When Bi₂Cs₂In₂S in I4/mmm, #139 is calculated with PBEsol, the volume is 38.4 Å³ per atom. We ran PBEsol on Co₂MoNiSi₅ in Cm, #8 and found that its volume is 13.1 Å³ per atom. We ran PET-MAD-S 1.6 (machine-learned potential) on Sn3Ge12Si in R3m and found that its volume is 25.1 Å³ per atom. We ran r2SCAN on Nb (niobium metal) in Im3̄m, #229 (-1.6% equibiaxial strain in (110)) and found that its volume is 17.9 Å³ per atom. Experimentally, unstrained Nb (Im-3m) has a volume of 18.56 Å³/atom (diffraction). When Mg2SnSiN4 in I-42m (at 4.5 GPa) is calculated with HSE06, the volume is 11.7 Å³ per atom. When H₆NiPb in R3̄m, #166 is calculated with B1WC, the volume is 8.7 Å³ per atom. When Cd₅HgS₃Se₂Te in Cm, #8 (-0.8% equibiaxial strain in (001)) is calculated with Stillinger-Weber (force field), the volume is 27.0 Å³ per atom. We ran PBEsol on Cs₄O₄Pt in C2/m, #12 (-3% equibiaxial strain in (001)) and found that its volume is 22.6 Å³ per atom. We ran PBEsol on MoW5Ir4Ni2 in Cm (+2.4% biaxial strain in the (001) plane) and found that its volume is 14.6 Å³ per atom. When S₄Se₂Sn₂V in Cm, #8 (alternating spin-up and spin-down (001) planes) is calculated with r²SCAN+D3(BJ), the volume is 22.9 Å³ per atom. We ran r²SCAN+D3(BJ) on GeI₃ in R3̄, #148 (external pressure of 2 GPa) and found that its volume is 36.8 Å³ per atom. When AgAlSr₂ in P2₁/m, #11 is calculated with PET-OMat-S (machine-learned potential) (remark: doubtful: it relaxed to a cell whose proportions differ from the given one's by over 8%), the volume is 33.3 Å³ per atom. When N₃P₅Sn₄ in R3, #146 is calculated with PET-OMat-S (machine-learned potential), the volume is 17.7 Å³ per atom. We ran r²SCAN+rVV10 on C4Cl3CoO4Ge in R3 and found that its volume is 18.7 Å³ per atom. When MgPt2Ni in P4/mmm (spins ferromagnetic) is calculated with PBEsol, the volume is 13.9 Å³ per atom. We ran HSE06 on Cd₃Mg₃Se₂Te₄ in P3m1, #156 and found that its volume is 32.0 Å³ per atom. We ran PBEsol on C₂Mn₃Zn in P6₃/mmc, #194 (FM spin arrangement) and found that its volume is 9.9 Å³ per atom. We ran PBEsol on Al₆Ni₅Ru in Cmmm, #65 and found that its volume is 12.0 Å³ per atom. When NiAs-type IrSn (external pressure of 12 GPa) is calculated with r²SCAN+rVV10, the volume is 18.1 Å³ per atom. As measured, IrSn (P63/mmc) at ambient pressure has a volume of 19.05 Å³/atom (diffraction). When K2SiH6 in Fm-3m is calculated with BLYP, the volume is 14.1 Å³ per atom. When C₁₂H₁₂CrO₆ in R3, #146 (external pressure of 1.5 GPa) is calculated with r²SCAN+rVV10, the volume is 8.8 Å³ per atom. Measurements on C12H12CrO6 (R3) at ambient pressure find a volume of 10.30 Å³/atom (293 K, diffraction). We ran r2SCAN on InMg₃Sn₄ in Pmmm, #47 and found that its volume is 24.2 Å³ per atom. When GePtTe in Pca2₁, #29 is calculated with r2SCAN, the volume is 20.9 Å³ per atom. When AsBr₆InRb₂ in R3̄, #148 is calculated with TM, the volume is 34.1 Å³ per atom. We ran PET-OMAD-S (machine-learned potential) on ordered Mg₀.₄Cd₀.₂Hg₀.₄Te in F222, #22 and found that its volume is 34.0 Å³ per atom. When Sc3Sb2Te in P63/mmc is calculated with PBEsol, the volume is 24.6 Å³ per atom. We ran PET-OMAD-S (machine-learned potential) on B₄PtV₃ in Pmmm, #47 (+1.5% equibiaxial strain in (001)) and found that its volume is 9.4 Å³ per atom. We ran MACE-MPA-0 (machine-learned potential) on WZr₈ in I4/mmm, #139 and found that its volume is 22.6 Å³ per atom. When Mo₂Se₈VW in P3m1, #156 is calculated with r²SCAN+D3(BJ), the volume is 20.4 Å³ per atom. When IrNi₂Sc₄Zn in R3̄m, #166 is calculated with MACE-MPA-0 (machine-learned potential), the volume is 16.9 Å³ per atom. We ran r²SCAN+SOC on Ba5AgZn4 in P4/mmm and found that its volume is 33.9 Å³ per atom. When K₂SSe₃SrZn₂ in P1̄, #2 is calculated with r2SCAN, the volume is 27.6 Å³ per atom.